DFT results

As measured, BaTiS3 (quasi-1D hexagonal, P63cm) has a band gap of 0.28 eV (optical absorption). At the HSE level, BaTiS3 (R-3m) shows a theoretical smallest direct gap of 0.46 eV.

At the HSE level, La2LuAlO6 (R-3) shows a theoretical smallest direct gap of 6.21 eV.

According to GGA-PBE, alpha-HfNBr has a theoretical smallest direct gap of 2.10 eV.

Experimentally, Bi2SnTe4 (R-3m) has a density of 7.49 g/cm³ (trigonal, calculated from lattice parameters). At the HSE level, Bi2SnTe4 (R-3m) shows a theoretical smallest direct gap of 0.93 eV, a density of 7.22 g/cm^3 and an E_hull (compound itself excluded from the hull) of -2 meV atom⁻¹.